| Formula | Space group | System | expt. | Theory | Remark | Result |
|---|---|---|---|---|---|---|
| TiIrAl2 | - | (100)-oriented film, about 8 Å thick, with Si for the outermost Al | - | HSE06 | - | electron work function 4.21 eV |
| NbMoW12Al2 | C2/m | - | - | r2SCAN+SOC | - | density of states N(E) averaged over approximately EF ± 0.4 eV 0.509 states/eV per atom; energy of mixing ΔE_mix (reference states: MoW6Al and NbW6Al, both in space group R-3m) -0.538 meV per atom |
| Ni2Al5(001) surface | C2/c | 9.9 Å film | - | HSE03 | - | electron work function 4.45 eV |
| Ca5Ir3O12 | P-62m | point defect Ga_Ca (6-fold site), 1 in 10 | - | BLYP | doubtful: it includes the strain energy of another functional's geometry | substitutional energy 4.76 eV |
| CeO2 | - | (111) film, about 9 Å thick, with S for the outermost O | - | HSE06 | - | calculated lowest direct band-gap energy E_dir 2.385 eV |
| MgGa2Se3Te | C2 | - | - | r²SCAN | - | enthalpy of formation -0.83 eV/atom |
| Ca4Zn4AsP3H4 | Cm | - | - | PBEsol | - | energy of mixing ΔE_mix (reference states: CaZnPH and CaZnAsH, both in space group P63mc) 1.801 meV per atom |
| NiSbAs | Pmn21 | point defect N_i×, 24-atom cell | - | HSE06 | - | density of states N(E) averaged over approximately EF ± 0.4 eV 0.310 states/eV per atom |
| Cd4Zn3S4Se3 | R3m | P substituting for S (site 3 of 4), 1 in 12 | - | HSE06 | doubtful | calculated largest energy gap near the Fermi level 1.703 eV; cell spin magnetic moment 0.000 μB; largest single-site spin moment (m_max) 0.000 μB |
| HfPdZn4 | P6/mmm | Li substituting for Zn, 1 in 24 | - | optPBE-vdW | doubtful: it includes the strain energy of another functional's geometry | substitutional energy 0.01 eV |
| Ta4Rh5(100) surface | I4/mmm | 16.8 Å film | - | PBEsol | - | density of states N(E) averaged over approximately EF ± 0.2 eV 0.810 states/eV per atom |
| Y3PtAl3Ge2(10-10) surface | P-62m | 6.0 Å film | - | r²SCAN | - | electron work function 3.19 eV |
| Y2Ge3N4O3 | P-421m | - | - | HSE06 | - | lattice parameter a 7.836 Å; cell length c 5.071 Å; volumetric mass density 5.329 g/cm^3; average nearest-neighbour interatomic distance 1.891 Å; shortest interatomic contact 1.766 Å |
| ZnAl3 | C2/m | - | - | LDA | - | density of states N(E) averaged over approximately EF ± 0.4 eV 0.370 states/eV per atom |
| Ba4InO | I41/a | (001) surface, 18.0 Å film | - | mBEEF | doubtful: it includes the strain energy of another functional's geometry | γ_surf 0.31 J m⁻² |
| InAl5P3Sb3 | P3m1 | point defect P_Al× (site 4 of 5), 48-atom cell | - | r²SCAN | - | mean outward NN displacement Δr around the defect 0.026 Å; largest atomic shift in the host crystal 0.071 Å |
| Ca3Au8Sn3 | P-1 | point defect Au_Sn× (8-fold site), 28-atom cell, from the pure elements | - | r²SCAN | - | formation energy 0.19 eV |
| Ga2Al6N7P | P3m1 | point defect Pb_Al (site 6 of 6), 1 in 18 | - | HSE06 | - | density of states N(E) averaged over approximately EF ± 0.4 eV 0.052 states/eV per atom |
| Ti6Al2N | P-3m1 | point defect Al_Ti×, 27-atom cell | - | N12 | - | density of states N(E) averaged over approximately EF ± 0.4 eV 1.013 states/eV per atom |
| Mn2Fe5Co | P3m1 | - | - | r²SCAN | - | density of states N(E) averaged over approximately EF ± 0.2 eV 1.210 states/eV per atom; Hill shear modulus 180.2 GPa; Hill-averaged Young's modulus 454.6 GPa; C11 555.5 GPa; C12 218.8 GPa; C13 167.0 GPa |
| TaPtCuZn(110) surface | F-43m | 17.4 Å film | - | HSE06 | doubtful: it includes the strain energy of another functional's geometry | γ_surf 2.16 J m⁻² |
| 6H-perovskite Ba3LaRu2O9 | - | - | ordered moment = 1.4 μB (6-layer polytype, for Ru, 1.6 K, neutron powder diffraction) | r²SCAN | doubtful: the run may have ended in a false, metastable or unconverged electronic or spin state | largest single-site spin moment (m_max) 0.887 μB |
| Cu2HgSiS2Se2 | Fmm2 | - | - | PET-OMAD-S (machine-learned potential) | without LO-TO splitting | ω_max(Γ) 458 cm^-1 |
| bismuth sulfide bromide (BiSBr) | P21/m | - | - | rVV10 | - | electron effective mass 0.29 m_0 |